Calculated properties

## ZnAl2P2I2 in #5
MACE-MPA-0 (machine-learned potential) results
lowest zone-centre optic mode frequency (negative when imaginary): 44.49 cm-1

## Al4As3Sb in #160, under biaxial strain of +2.4% in the (10-10) plane
mBJ results
direction-averaged hole mass m_h (harmonic mean): 0.299 m₀

## Li2MnO2F in Cc, -2% biaxial strain in the (001) plane
DFT (PBEsol) results
magnetic moment: 0.67 μB per atom

## Sc2FeIr5B2 in #127
DFT (PBE) results
V/N: 13.5 Å3/atom
expt.: volume = 13.30 Å³/atom (diffraction)

## ScY2Al2N5 in R3m
DFT (PBEsol) results
theoretical density: 4.096 g/cc
mean distance to the closest neighbouring atom: 2.018 Å
lattice parameter a: 3.382 Å
lattice parameter c: 42.57 Å
average distance from the Y site to its 4 nearest neighbors: 2.196 Å

## Sr2ZrSnO6 in I4/m
r2SCAN meta-GGA results
conduction-band effective mass: 0.53 m₀

## Ba2SrTi3O9 in #99
r2SCAN meta-GGA results
V/N: 12.6 Å3/atom

## In5P3Bi2 in I-4m2
optB88-vdW results
remark: doubtful
near-Fermi-level density of states (DOS, window half-width ≈ 0.2 eV): 0.041 states/eV per atom